First-principles data

Within r2SCAN+SOC, In-site Sn (site 2 of 2) in orthorhombic Y3Sc2In2N7 (space group No. 44) (1/4 substitution) (remark: doubtful: it includes the strain energy of another functional's geometry) is found to have an energy of substitution of 0.75 eV. Within DFT (LDA), Se-site P (next to 2 Pt and 1 Te) in monoclinic ordered PtS0.5SeTe0.5 (space group No. 4) (dopant: P, 12.5%) (remark: doubtful) is found to have a net spin magnetic moment per cell of 0.000 μ_B and a highest spin moment of any atom of 0.000 μ_B. The neutral Si vacancy in tetragonal CaPt2ZnSi (space group No. 129) (cell size N_atoms = 30) was studied in DFT-HSE06, where its average DOS within approximately ±0.4 eV of the Fermi level equals 0.355 states/eV per atom. Within DFT-r2SCAN, a neutral Cu interstitial in RbLuO2 (space group P63/mmc) (32-atom cell, from the pure elements) is found to have a formation energy of 5.55 eV. perovskite YCrO3(001) (film thickness 7.8 Å) was studied in DFT-r2SCAN (remark: not the ground state), where its average nearest-neighbor distance equals 2.003 Å, its separation of the film's two opposite outermost atomic planes equals 6.915 Å and its minimum interatomic distance equals 1.897 Å. Within DFT-PBEsol, Cl-site O in rhombohedral K3YCl6 (space group No. 148) (1/24 substitution) is found to have a net spin magnetic moment per cell of 1 μ_B and a highest spin moment of any atom of 0.701 μ_B. When Fe0.333Co0.333Ni0.333 (alloy, Fm-3m) is measured, the saturation moment per atom is 1.702 μB (5 K, SQUID magnetometry). Within HISS, FeCoNi (space group Pnma) is found to have a magnetic moment of 1.91 μB/atom. Within DFT-PBEsol, Si-site Al in monoclinic Ti3SiO8 (space group No. 10) (1/4 substitution) is found to have an energy of substitution of 0.70 eV.